crystal; space group; case; observed; theory; remark; result
Al5CuRh4; P4/mmm; (001) in-plane biaxial strain of +1.2%; -; HSE; doubtful; D(E) averaged from about 0.2 eV below to about 0.2 eV above EF 0.160 states/eV per atom
Bi2Ga4SeS; I-4m2; -; -; OFR2; -; D(E) averaged from about 0.2 eV below to about 0.2 eV above EF 0.315 states/eV per atom
Nb2Se; P4/nmm; (001) in-plane biaxial strain of -1%; -; LDA; -; D(E) averaged from about 0.2 eV below to about 0.2 eV above EF 0.711 states/eV per atom
Ni2CoGe; F-43m; -; -; r²SCAN; -; "D(E) averaged from about 0.2 eV below to about 0.2 eV above EF 1.060 states/eV per atom; ⟨vF⟩ 2.002 10⁵ m/s"
Cu2DySi2; I4/mmm; -1% uniaxial strain parallel to [001]; unstrained Cu2DySi2 (I4/mmm): ordered moment 8.2 μB (for Dy, neutron powder diffraction); MS-B86bl; doubtful: the cells may be in different spin or electronic states, so their differences needn't come from the stated change; "D(E) averaged from about 0.2 eV below to about 0.2 eV above EF 1.325 states/eV per atom; spin polarisation near the Fermi level -80.55 %; maximum local spin moment 4.552 μB"
FeNi5Au2N2; I4/mmm; -; -; LDA; -; "D(E) averaged from about 0.2 eV below to about 0.2 eV above EF 0.843 states/eV per atom; spin polarisation near the Fermi level -28.87 %; maximum local spin moment 2.581 μB"
Ag3Cu2NiBi2; R3m; on the lattice of Ag3Cu2NiSn2; -; r²SCAN; -; D(E) averaged from about 0.2 eV below to about 0.2 eV above EF 0.242 states/eV per atom
FeMn3Ti4; P4/mmm; (100) in-plane biaxial strain of +3%; -; AM05; -; D(E) averaged from about 0.2 eV below to about 0.2 eV above EF 1.013 states/eV per atom
Ni2PtRu6; P-3m1; constrained to the Fe6PtNi2 lattice; -; HISS; doubtful: it relaxed to a cell whose proportions differ from the given one's by over 8%; D(E) averaged from about 0.2 eV below to about 0.2 eV above EF 0.813 states/eV per atom
CuPd5P; P4/mmm; -; -; r²SCAN; -; D(E) averaged from about 0.2 eV below to about 0.2 eV above EF 0.463 states/eV per atom
Mg2LaSi2; P4/mmm; -; -; HSE12s; -; D(E) averaged from about 0.2 eV below to about 0.2 eV above EF 0.257 states/eV per atom
Cu2BaSb2; P4/nmm; -; -; WC; -; D(E) averaged from about 0.2 eV below to about 0.2 eV above EF 0.363 states/eV per atom
SnTiMoS6; P3m1; -; -; GGA-PBEsol; -; D(E) averaged from about 0.2 eV below to about 0.2 eV above EF 0.223 states/eV per atom
In2Cu2NiAuZr2; P-4m2; -; -; r²SCAN; -; D(E) averaged from about 0.2 eV below to about 0.2 eV above EF 0.222 states/eV per atom
Ti8Ge; I4/mmm; -; -; GGA-PBEsol; -; D(E) averaged from about 0.2 eV below to about 0.2 eV above EF 1.190 states/eV per atom
Ge-IV; -; -; -; GGA-PBEsol; -; D(E) averaged from about 0.2 eV below to about 0.2 eV above EF 0.242 states/eV per atom